Simulation summary

| formula | space group | system | experimental value | method | remark | result |
|---|---|---|---|---|---|---|
| strontium cerate (SrCeO$_3$) | P3m1, No. 156 | (11$\bar{2}$0)-oriented surface, 3.8-Å-thick slab | - | DFT (PBEsol) | - | nearest-neighbor distance averaged over all atoms 2.146 Å; film thickness measured between the outermost atomic centers 2.270 Å; minimum nearest-neighbour distance 2.075 Å |
| CaCdBi4O12 | Pm | neutral O vacancy (site 2 of 8), 36-atom cell | - | r2SCAN meta-GGA | - | theoretical widest gap in the density of states around E$_F$ 0.523 eV; theoretical HOMO-LUMO gap 0.523 eV |
| (11$\bar{2}$0)-oriented ordered AlP$_{0.6}$As$_{0.4}$ surface | R3m, No. 160 | 7.9-Å-thick slab | - | PBE+D3(BJ) | doubtful: it includes the strain energy of another functional's geometry | surface energy γ 1.03 J m-2 |
| TiAlAs | Fdd2 | (010) surface, 11.1 Å film | - | PW91 | - | vacuum work function 3.87 eV |
| CdSnCl4 | C2/m | sheet, 1 layer | - | DFT-LDA | - | ionization potential 6.89 eV |
| dicalcium nitride (Ca$_2$N) | R$\bar{3}$m, No. 166 | (11$\bar{2}$0)-oriented surface, 5.3-Å-thick slab | - | DFT (PBE) | - | surface energy γ 1.08 J m-2 |
| (111)-oriented bcc gold surface | - | 8.4-Å-thick slab | Au (Fm-3m): mean surface energy 1.41 J/m² (at melting point, in vacuum, zero creep) | PET-OMat-S (machine-learned potential) | - | surface energy γ 0.87 J m-2 |
| 1T-tantalum disulfide | P$\bar{3}$m1, No. 164 | - | - | r2SCAN meta-GGA | - | D(E) averaged from about 0.2 eV below to about 0.2 eV above E$_F$ 0.451 states/eV per atom; mean Fermi velocity ⟨v$_F$⟩ 5.762 10⁵ m/s |
| mercury zirconium sulfide (HgZrS$_3$) | R$\bar{3}$c, No. 167 | - | - | DFT-LDA | - | theoretical band gap E$_g$ 0.55 eV |
| W$_2$ZrHfN$_4$O$_4$ | P1, No. 1 | - | - | LAK | doubtful: it includes the strain energy of another functional's geometry | ΔE$_f$ -1.94 eV atom⁻¹ |
| IGZO (InGaZnO$_4$) | R3m, No. 160 | N replacing O (next to 1 Ga and 3 Zn), substituted fraction x = 1/16 | undoped InGaZnO4 (R-3m): band gap 3.27 eV (powder, optical gap) | HSEsol | - | theoretical widest gap in the density of states around E$_F$ 1.217 eV; theoretical HOMO-LUMO gap 0.000 eV; net spin magnetization integrated over the cell 1 μB; maximum site-projected spin moment 0.481 μB |
| scandium aluminate (ScAlO$_3$) | C2/m, No. 12 | (001)-oriented surface, 6.4-Å-thick slab | - | DFT (PBE) | - | electron affinity χ 2.33 eV |